At the r2SCAN+U level, Cu3Nb2O8 (#2) shows a largest atomic moment of 0.71 μB, a magnetisation of 0.00 T and a lead of parallel spins over the best other order of -7 meV per magnetic atom. In the lab, it shows an ordered moment of 0.69 μB (triclinic, polar helicoidal magnetic phase, powder, for Cu, 1.6 K).
At the r2SCAN level, TaVGe2 (Cmmm) (remark: the magnetic order is undecided) shows a largest atomic moment of 0.52 μB, a magnetisation of 0.00 T, a size of the spin polarisation at Fermi level of 0.00 % and a lead of parallel spins over the best other order of -4 meV per magnetic atom.
According to r2SCAN, CrAgIn8 (#129) has a largest atomic moment of 3.21 μB, a magnetisation of 0.00 T and a size of the spin polarisation at Fermi level of 0.00 %.
At the r2SCAN level, Sr4CaTi4VN10 (#11) shows a largest atomic moment of 0.50 μB, a magnetisation of 0.00 T, a size of the spin polarisation at Fermi level of 0.00 % and a lead of parallel spins over the best other order of -25 meV per magnetic atom.
At the r2SCAN level, Sr2LaO3 (#187) shows a largest atomic moment of 0.25 μB, a magnetisation of 0.00 T and a lead of parallel spins over the best other order of -6 meV per magnetic atom.
At the PBEsol level, Mn2GeSi (P21) shows a largest atomic moment of 1.06 μB, a magnetisation of 0.49 T, a size of the spin polarisation at Fermi level of 71 % and a lead of parallel spins over the best other order of 21 meV per magnetic atom. Experimentally, MnSi0.5Ge0.5 (alloy, B20 cubic chiral, P213) has a saturation moment per atom of 0.5 μB (high-field magnetization).
At the r2SCAN level, BaNdCo2 (R3m) (remark: 4f moments left out) shows a largest atomic moment of 1.65 μB, a magnetisation of 0.00 T, a size of the spin polarisation at Fermi level of 0.00 % and a lead of parallel spins over the best other order of -41 meV per magnetic atom.
At the r2SCAN+rVV10 level, Fe2HfSe4 (#2) shows a largest atomic moment of 3.17 μB and a magnetisation of 0.01 T.
According to r2SCAN, LiMn2Ga (#216) has a largest atomic moment of 3.82 μB, a magnetisation of 0.04 T, a size of the spin polarisation at Fermi level of 21 % and a lead of parallel spins over the best other order of -430 meV per magnetic atom.
According to r2SCAN+U+rVV10, Co2B6O9ClF2(NO3) (#148) (remark: the magnetic order is undecided) has a largest atomic moment of 2.65 μB, a magnetisation of 0.29 T and a lead of parallel spins over the best other order of 0.0 meV per magnetic atom.
At the r2SCAN+rVV10 level, NbNi3Se5 (#11) shows a largest atomic moment of 1.08 μB, a magnetisation of 0.03 T and a size of the spin polarisation at Fermi level of 31 %.
At the LDA level, VPd2Au (I4/mmm) shows a largest atomic moment of 1.10 μB, a magnetisation of 0.00 T, a size of the spin polarisation at Fermi level of 0.00 % and a lead of parallel spins over the best other order of -15 meV per magnetic atom.